First-principles data

Within PBE, the (11-20) surface of trigonal P2SiZn (space group P3m1) (3.8 Å film) is found to have a surface energy σ of 0.39 J/m2.
Within PET-MAD-S 1.6+D3(BJ) (machine-learned potential), Na2PdAs2 (space group Cmcm) is found to have a minimum optical phonon frequency ω_min at the Γ point (imaginary modes negative) of 15.12 cm^-1.
Within PBEsol, a neutral Al-on-As antisite (site 3 of 5) in orthorhombic Al8As7Bi (space group Pmm2) (32-atom cell) is found to have an average outward displacement of the defect's nearest neighbors of 0.090 angstrom and a maximum displacement of a host atom from its unrelaxed position of 0.099 angstrom.
Hf2Zr2N3 (space group R3m) was studied in PBEsol, where its lattice parameter a equals 3.185 angstrom and its unit cell dimension c equals 31.59 angstrom.
Within r2SCAN, Hg substituting for Na in nitratine (NaNO3) (space group R-3c) (1 in 8) is found to have a M_tot per cell of 0.997 μ_B and a largest atomic spin magnetic moment of 0.415 μ_B.
An atomically thin sheet of CGe was studied in PBEsol, where its ionization potential equals 4.93 eV.
rhombohedral Pb2SSe (space group R-3m) was studied in PET-MAD-S 1.6 (machine-learned potential), where its volume equals 28.1 Å³/atom.
Within LDA, an atomically thin sheet of orthorhombic GeSe2Sn (space group Pmc21) (1 layer) is found to have a formation energy from the elements of -0.16 eV atom⁻¹.
Within PBE, cubic Al3Co (space group Pm-3m) is found to have a formation energy from the elements of -0.21 eV atom⁻¹. In experiments on Al3Co (phase not stated), the formation enthalpy is -36.4 kcal/mol (298 K).
An atomically thin sheet of Ga2SSe was studied in PBEsol+D3(BJ) (remark: doubtful), where its CBM depth below vacuum equals 3.72 eV.
AlInB2O6 (space group R-3) was studied in PBEsol, where its calculated density equals 4.704 g/cm³, its mean nearest-neighbour (NN) spacing equals 1.515 angstrom, its lattice parameter a equals 4.661 angstrom, its unit cell dimension c equals 14.60 angstrom, its average distance between In and its 6 nearest neighbours equals 2.181 angstrom and its average distance between Al and its 6 nearest neighbours equals 1.921 angstrom.
Within SevenNet-l3i5 (machine-learned potential), a neutral Ga-on-In antisite (site 1 of 3) in monoclinic AlGa2In3N6 (space group Cm) (36-atom cell, from the pure elements) is found to have an E_form of -1.26 eV.
monoclinic Al3GaO6 (space group Cm) was studied in r2SCAN, where its computed widest DOS gap near the Fermi level EF equals 4.765 eV and its computed gap between the highest occupied and lowest unoccupied levels equals 4.765 eV. In the lab, Al3GaO6 (alloy, R-3c) shows a band gap of 7.88 eV (film, XPS energy-loss onset).
The (110) surface of tetragonal AgCuZn2 (space group P4/mmm) (4.3 Å film) was studied in WC (remark: doubtful), where its DOS near EF (about ±0.2 eV) equals 0.337 states/eV per atom.
The (100) surface of monoclinic GeNi2Si (space group P21) (13.7 Å film) was studied in r2SCAN, where its DOS near EF (about ±0.2 eV) equals 0.365 states/eV per atom.
Within PBE, the (110) surface of KIn3 (space group Fm-3m) (10.7 Å film) is found to have a WF of 2.62 eV.
The (11-20) surface of Al2AsSb (space group R3m) (10.5 Å film) was studied in r2SCAN, where its CBM depth below vacuum equals 4.49 eV.
WC-type NV was studied in MACE-MPA-0 (machine-learned potential), where its formation energy from the elements equals -0.99 eV atom⁻¹. In the lab, NV (Fm-3m) shows a formation enthalpy of -52 kcal/mol, or -1.13 eV/atom (298 K).
Within LDA, an atomically thin sheet of MoS2Te2W (remark: doubtful: it includes the strain energy of another functional's geometry) is found to have a formation energy from the elements of -0.57 eV atom⁻¹.
tetragonal O4SiZr (space group I-4m2) was studied in SevenNet-0 (machine-learned potential), where its formation energy from the elements equals -2.78 eV atom⁻¹. When O4SiZr (zircon, I41/amd) is measured, the formation enthalpy is -2035.5 kJ/mol (298 K, drop solution calorimetry).
A Pb substitutional on Ga (site 2 of 3) in monoclinic Ga3InO6 (space group Cm) (16.7% Pb) was studied in PBE (remark: doubtful), where its M_tot per cell equals 0.371 μ_B and its largest atomic spin magnetic moment equals 0.087 μ_B.
Within HSE06@PBE, the (010) surface of monoclinic BiSbSe3 (space group Cc) (11.2 Å film) is found to have a CBM depth below vacuum of 3.82 eV.
hexagonal CHf (space group P63/mmc) was studied in PBEsol, where its DOS near EF (about ±0.2 eV) equals 0.084 states/eV per atom.
Within PBEsol, the (010) surface of monoclinic Ag4SeTe (space group Pc) (8.7 Å film) is found to have an ionization potential of 4.81 eV.
A Ge substitutional on Al in rhombohedral Al2NbRu4Ti (space group R-3m) (1 in 8) was studied in r²SCAN+D3(BJ)+SOC (remark: doubtful), where its DOS near EF (about ±0.4 eV) equals 0.361 states/eV per atom.
A neutral Ga-on-Sb antisite (site 4 of 5) in rhombohedral AlGaIn3Sb5 (space group R3m) (40-atom cell) was studied in PBEsol, where its computed gap between the highest occupied and lowest unoccupied levels equals 0.000 eV.
A neutral Sn-on-Zn antisite in rhombohedral CdO6Sn2Zn (space group R3) (40-atom cell, from the pure elements) was studied in PBE (remark: doubtful: it includes the strain energy of another functional's geometry), where its E_form equals 1.94 eV.
Within PBE, the (11-20) surface of rhombohedral Al2As4In3P (space group R3m) (6.3 Å film) is found to have a mean nearest-neighbour (NN) spacing of 2.537 angstrom, a slab thickness d between the centres of the outermost atoms of 4.962 angstrom and a minimum distance between any two atoms of 2.364 angstrom.
The (11-20) surface of rhombohedral Cl4PbSr (space group R-3m) (10.0 Å film) was studied in PBE0@PBE, where its ionization potential equals 8.07 eV.
B1 BiY was studied in MACE-MPA-0 (machine-learned potential), where its formation energy from the elements equals -0.91 eV atom⁻¹. As measured, BiY (Fm-3m) has a formation enthalpy of -44 kcal/mol (NaCl type).
A (110) surface slab of PdZnZr2 (about 10 Å thick) was studied in PBEsol, where its lattice parameter a equals 4.754 angstrom, its b lattice parameter equals 6.341 angstrom, its mean nearest-neighbour (NN) spacing equals 2.806 angstrom and its thickness t measured between outermost atomic centres equals 7.705 angstrom.
Within PBE, the (001) surface of monoclinic RhSi (space group P21/c) (10.2 Å film) is found to have a mean nearest-neighbour (NN) spacing of 2.421 angstrom, a slab thickness d between the centres of the outermost atoms of 8.185 angstrom and a minimum distance between any two atoms of 2.391 angstrom.